Calculated properties

crystal; symmetry; system; method; remark; result; observed
N2 Nb1 Ta1; P-3m1; -; PET-OMat-S (machine-learned potential); without LO-TO splitting; highest optical phonon frequency at Γ 566 cm⁻¹; -
Mg7 Ti1; P-6m2; -; SevenNet-l3i5 (machine-learned potential); -; volume 22.0 A^3/atom; -
carborundum; P-6m2; -; r2SCAN+D3(BJ); -; "electronic density of states near the Fermi level (within about 0.2 eV) 0.259 states/eV per atom; mean carrier speed at the Fermi energy 11.51 10⁵ m/s"; -
In2B5AlN8; P3m1; -; DFT (PBE); -; "ρ 5.027 g/cm^3; average nearest-neighbor distance 1.650 Å; unit-cell parameter a 2.863 Å; c 19.67 Å; avg. NN distance at the B site (4 neighbors) 1.683 Å"; -
Bi1 Ga1 Ge1 Se4; I-4m2; -; PET-OMat-S (machine-learned potential); -; volume 25.4 A^3/atom; -
Ir1 O8 Ta1 Ti2; Pmmm; -; SCAN; doubtful: it includes the strain energy of another functional's geometry; heat of formation -2.67 eV atom⁻¹; -
As3 Ca2 Cd3; P4mm; -; DFT (PBEsol); -; volume 22.1 A^3/atom; -
fcc copper; -; -; DFT (r2SCAN); -; volume 11.5 A^3/atom; volume = 11.81 Å³/atom (diffraction)
Mo1 N2 W1; Pmc21; ε_biax = -2.4% in the (010) plane; DFT (PBEsol); -; volume 9.7 A^3/atom; -
O6 Pb2 Sb1 Sc1; Fm-3m; -; DFT (PBE); -; volume 13.7 A^3/atom; -
rock-salt rubidium iodide; -; -; DFT (r2SCAN); -; melting point 826.0 K; melting point = 913 K (NaCl structure)
Ge1 Hf1 Nb1 Si1; Pmmm; -; PET-OMat-S (machine-learned potential); -; heat of formation -0.34 eV atom⁻¹; -
Fe7 Ir1; P-6m2; under an applied pressure of 4 GPa; DFT (r2SCAN); -; "unit-cell parameter a 4.957 Å; c 3.895 Å; ρ 11.68 g/cm^3; average nearest-neighbor distance 2.396 Å; avg. NN distance at the Ir site (12 neighbors) 2.467 Å"; -
Co1 Ir1 O6 Sr3; C2/c; -; PBE+U; -; maximum atom-resolved spin moment 2.650 μB; Co1 Ir1 O6 Sr3 (R-3c): ordered moment = 3.6 μB (for Co, 4 K, neutron powder diffraction)
Cd6 Se1 Te5; Cm; keeping the Hg6SeTe5 lattice; HSEsol; -; calculated lowest direct bandgap 1.294 eV; -
fcc lanthanum metal; -; -; WC; -; "electronic density of states near the Fermi level (within about 0.2 eV) 1.786 states/eV per atom; mean carrier speed at the Fermi energy 4.509 10⁵ m/s"; -
Co12 Mo1 Nb3; P4/mmm; +2% equibiaxial strain in (001), other strain components zero; DFT (PBE); -; "electronic density of states near the Fermi level (within about 0.4 eV) 1.083 states/eV per atom; direction-averaged in-plane stress σip (positive for tension) 9.896 GPa"; -
magnesium tin nitride; P3m1; -; DFT (r2SCAN); doubtful: it includes the strain energy of another functional's geometry; heat of formation -0.37 eV atom⁻¹; -
strontium titanium oxide; Amm2; -1.5% strain applied along the [001] axis; DFT (PBE); -; "d_max from Sr to its first coordination shell 2.843 Å; mean strain normal to the load axis 0.279 %"; -
Mo1 Re1 S6; P4/m; -; DFT (PBEsol); -; volume 20.2 A^3/atom; -
YSc2InN4; P2/m; +3% shear strain between [100] and [010]; DFT (PBEsol); -; wavenumber of the lowest-lying optical phonon at the Brillouin zone centre (negative if imaginary) 112.3 cm⁻¹; -
Co1 Cu2 Ni1 Ti4; P4mm; -; DFT (PBE); -; magnetic moment per atom 0.14 μ_B/atom; -
TaWN2; Imm2; +1.5% biaxial strain in the (001) plane, other dimensions held; DFT (LDA); -; "electronic density of states near the Fermi level (within about 0.2 eV) 0.367 states/eV per atom; mean carrier speed at the Fermi energy 5.221 10⁵ m/s"; -
chalcopyrite copper gallium ditelluride; -; ε_biax = +0.8% in the (001) plane; PET-OMAD-S (machine-learned potential); -; volume 27.1 A^3/atom; -
Ni1 Pd2 Pt1 Si4; P4mm; ε_biax = -2.4% in the (001) plane; DFT (PBEsol); -; perpendicular strain ε⊥ along the (001) normal 2.002 %; -
C2 Cr4 Si1 Zn1; P-6m2; ε_biax = +0.8% in the (0001) plane; DFT (PBEsol); -; volume 10.6 A^3/atom; -
Ge2 Se3 Sn4 Te3; P3m1; shear strain of +4.5% between the [0001] and [11-20] directions; HSEsol; doubtful: the gap is so narrow that the bands may be crossed or inverted; calculated electronic band gap 0.08 eV; -
Ag3 Au1 In1; R3m; ε_biax = +1.5% in the (0001) plane; WC; -; electronic density of states near the Fermi level (within about 0.2 eV) 0.321 states/eV per atom; -
As2 Ca1 Cd2; P-3m1; -1.5% equibiaxial strain in (0001), other strain components zero; HSE06@PBE; -; calculated electronic band gap 0.90 eV; -
monoclinic dicopper tin trisulfide; -; -; DFT (LDA); -; volume 18.9 A^3/atom; volume = 20.11 Å³/atom (diffraction)
HfPtSe4; P2/m; -; DFT (LDA); doubtful: it includes the strain energy of another functional's geometry; heat of formation -0.77 eV atom⁻¹; -
Cu1 O2 Sn1; P4mm; -; PBE+D3(BJ); -; volume 15.1 A^3/atom; -